W_Cu in delafossite InCuO2 (on 1 of 7 sublattice sites) was studied in DFT-r2SCAN, where its energy of substitution equals 3.0 eV. Within DFT (LDA), the (010) surface of In5PAs3Sb (Imm2) (8.7 Å film) is found to have an EA of 4.3 eV. Ti_Pb in rocksalt PbSe (Fm-3m) (on 1 of 16 sublattice sites) was studied in DFT-r2SCAN (remark: doubtful: the moment doesn't fit the electron count, so bands are partly filled on this k-mesh), where its calculated largest energy gap near the Fermi level equals 0.762 eV and its calculated E_LUMO − E_HOMO equals 0.000 eV. When undoped PbSe (rocksalt, Fm-3m) is measured, the band gap is 0.26 eV (direct). orthorhombic In2AuYb (Cmcm) was studied in DFT-r2SCAN, where its G_VRH equals 34.98 GPa, its VRH Young's modulus equals 90.11 GPa, its Poisson's ratio from the Hill-averaged bulk and shear moduli equals 0.288, its longitudinal acoustic velocity (polycrystalline average) equals 3.307 km s⁻¹, its polycrystalline transverse sound velocity equals 1.805 km s⁻¹ and its Debye temperature from elastic constants equals 210.2 K. tetragonal Au3Ca2Sr (P4/mmm) was studied in rev-vdW-DF2 (remark: doubtful: it includes the strain energy of another functional's geometry), where its E_form equals -0.8 eV per atom. Within DFT-HSE06, tetragonal ordered Ta0.625Nb0.375 (110) (P4/mmm) (4.6 Å thin film) is found to have a calculated bandgap energy of 0.0 eV. Within DFT-PBEsol, hexagonal IrLaGe (P63/mmc) (remark: without LO-TO splitting) is found to have a highest phonon wavenumber at q = 0 (without LO–TO splitting) of 237 1/cm. Within PBEsol+SOC, the (100) surface of EuGa2Al2 (I4/mmm) (4.2 Å film) is found to have a net spin moment of 1.4 μB per atom. Within DFT-r2SCAN, tetragonal BiInPd2Ti2 (110) (I-42d) (4.4 Å thin film) is found to have a surface energy σ of 1.3 J/m². Within HSE03, monoclinic Mg2C3 (010) (C2/m) (7.0 Å thin film) is found to have an ionization potential (IP) of 4.4 eV. tetragonal ThNCl (100) (P4/nmm) (12.1 Å thin film) was studied in DFT-HSE06, where its calculated bandgap energy equals 3.7 eV. As measured, bulk ThNCl (P4/nmm) has a band gap of 3.79 eV (UV-vis diffuse reflectance). Within DFT (LDA), the (100) surface of Ag4Zn2Ga5 (C2/m) (9.5 Å film) is found to have a calculated bandgap energy of 0.0 eV.